Simulation summary

formula	symmetry	case	method	remark	result	experimental value
rock-salt TaN	-	external pressure of 5 GPa	DFT (PBEsol)	-	average volume per atom 10 Å³/atom	TaN (P6/mmm) at ambient pressure: volume 11.31 Å³/atom (diffraction)
L12 PtFe3	-	uniaxial strain ε = +4.5% along [110]	optB88-vdW	doubtful: the cells may differ in a second way, such as a distortion that only some of them made, so their differences needn't come from the stated change	mean density of states in a window of roughly ±0.2 eV centred on EF 1.014 states/eV per atom	-
trirutile Bi2MgO6	-	under biaxial strain of -1% in the (001) plane	r2SCAN meta-GGA	doubtful: the gap is so narrow that the bands may be crossed or inverted	calculated minimum direct band gap 0.065 eV	unstrained Bi2MgO6 (P42/mnm): optical gap 1.61 eV (diffuse reflectance)
Ba3GaO	Pm-3m	-	HSE06 hybrid DFT	-	mean density of states in a window of roughly ±0.2 eV centred on EF 0.803 states/eV per atom	-